Calculated properties

Formula & Space group & System & Theory & Energy of formation [eV/atom] & experiment \\
\hline
BeSiYb & P6$_{3}$/mmc, #194 & - & GGA-PBE & -0.44 & - \\
α-MnO$_{2}$ & - & - & r²SCAN & -1.99 & MnO2 (phase not stated): formation enthalpy -520 kJ/mol, or -1.796 eV/atom (298 K) \\
monoclinic Li$_{2}$MnO$_{3}$ & - & - & HSE06 & -2.02 & formation enthalpy -1230 kJ/mol (powder, quoted experimental value) \\
As$_{2}$CuY & P2$_{1}$/m, #11 & - & r²SCAN & -0.93 & - \\
Li4Ti3Cl8 & R3m & - & r²SCAN & -1.65 & - \\
La2FeIrO6 & P21/c & - & r²SCAN & -2.52 & - \\
AlCsMgSb$_{2}$ & P3m1, #156 & spin-restricted & r2SCAN+rVV10 & -0.52 & - \\
BeC$_{2}$O & P$\bar{6}$m2, #187 & - & GGA-PBE & -1.23 & - \\
CoNi$_{4}$Si & Amm2, #38 & - & r²SCAN & -0.21 & - \\
LiCrTiO4 & P-4m2 & - & r2SCAN+U & -2.79 & - \\
H$_{5}$K$_{3}$Pd & P4/mbm, #127 & - & r²SCAN & -0.34 & - \\
B$_{4}$CrY & Pbam, #55 & spin-restricted & r²SCAN & -0.66 & - \\
NbO$_{10}$OsP$_{2}$ & P$\bar{1}$, #2 & - & r²SCAN & -2.18 & - \\
fluorite-type F$_{2}$Ra & - & - & r2SCAN0 & -4.15 & - \\
MnN$_{2}$ & C222, #21 & - & r²SCAN & 0.02 & - \\
FFeO & Pmn2$_{1}$, #31 & - & GGA-PBE & -1.70 & - \\
monoclinic Rb$_2$LiBiBr$_6$ & C2/m, no. 12 & - & r2SCAN+rVV10 & -1.44 & - \\
Co$_{3}$FeS$_{4}$Se$_{4}$ & R3, #146 & - & r²SCAN & -0.37 & - \\
CrN & I4/mcm & - & r²SCAN & -0.57 & CrN (Fm-3m): formation enthalpy -117 kJ/mol (298 K) \\
LuIrSn & F-43m & - & r²SCAN & -0.77 & - \\
AsGeSbTe & R3m, #160 & - & vdW-DF3-opt2 & -0.03 & - \\
CrO & P42/mmc & - & r²SCAN & -1.95 & - \\
Cu$_{3}$KNa$_{2}$Te$_{3}$ & P$\bar{6}$m2, #187 & - & r2SCAN+rVV10 & -0.61 & - \\
Cd$_{3}$Sb$_{2}$ & P4$_{2}$/nmc, #137 & - & r2SCAN+rVV10 & -0.04 & Cd3Sb2 (phase not stated): formation enthalpy -4 kcal/mol (298 K) \\